We ran PBE0@PBE on InLiH2F2 [R3m] (at 8 GPa) and found that its computed minimum direct band gap is 4.960 eV.
We ran DFT-PBE on NaAgCl2 [No. 156] and found that its average volume per atom is 22.6 Å3/atom.
When CaAg [No. 63] is calculated with DFT-r2SCAN, the unit cell dimension a is 4.114 angstrom, the b is 11.31 angstrom, the lattice constant c is 4.617 angstrom, the calculated density is 4.572 g/cc and the mean NN distance is 3.016 angstrom. Measurements on it find a = 4.052, b = 11.447, c = 4.644 Å (single crystal, single-crystal X-ray diffraction, on the paper's own axes).
We ran revPBE on MnFe2Ni [No. 123] (remark: doubtful) and found that its computed E_g is 0.00 eV.
When Hf2SnSiO8 [No. 119] is calculated with DFT-PBE, the orientationally averaged effective hole mass (harmonic average) is 3.099 m_0, the c11 is 30.76 GPa, the c12 is 391.9 GPa, the c13 is 128.8 GPa and the c33 is 412.1 GPa.
We ran GLLB-SC on Ta2O5 [Pmmn] (+2.25% biaxial strain in the (001) plane) and found that its orientationally averaged effective hole mass (harmonic average) is 2.327 m_0.
When beta-silicon nitride [No. 176] (+1.5% shear deformation between [11-20] and [1-100]) is calculated with GFN1-xTB (tight binding), the electron effective mass m* is 1.27 m_0. In the lab, Si3N4 (amorphous) shows an electron mass of 0.5 m_e (film, approximate value).
We ran DFT-HSE06 on BaSrTi2O6 (BST50) [No. 38] (at the lattice parameters of BaSrHf2O6) and found that its computed E_g is 3.95 eV. In the lab, Ba0.5Sr0.5TiO3 (alloy, Pm-3m) shows an optical gap of 3.05 eV (film, spin-coated at 5500 rpm on Si(100), annealed 850 C, reflectance Tauc plot).
When Pb3ZnSeTe3 [No. 160] is calculated with PET-MAD-S 1.6 (machine-learned potential), the ΔH_f is -0.42 eV/atom.
We ran SevenNet-l3i5 (machine-learned potential) on CdZnSn2O6 [No. 146] and found that its min. optical phonon freq. at Γ (imag. as negative) is 97.14 cm-1.
We ran DFT-PBEsol on Cr3O [P-31c] (+1.2% uniaxial strain along [0001]) and found that its computed E_g is 0.00 eV.
We ran DFT-PBE on AuTe2Cl [Cmcm] (+0.5% uniaxial strain along [100]) and found that its strain energy per atom is 0.178 meV/atom and its uniaxial stress (tension positive) is 0.395 GPa.
We ran MACE-MPA-0 (machine-learned potential) on InCuO [No. 93] and found that its average volume per atom is 18.7 Å3/atom.
We ran DFT-PBEsol on a free-standing 2D crystal of ScAlO3 (scandium aluminate) and found that its electron effective mass m* is 0.71 m_0.
When NbW3Se8 [No. 44] (+2% biaxial strain parallel to (010)) is calculated with DFT (LDA), the computed E_g is 0.00 eV.
When MoCrNi2 [No. 123] (-2.4% biaxial strain parallel to (001)) is calculated with DFT-PBE (remark: doubtful: the k-mesh, or the interpolation on it, may be too coarse), the N(E) within ~0.2 eV of E_F is 1.164 states/eV per atom.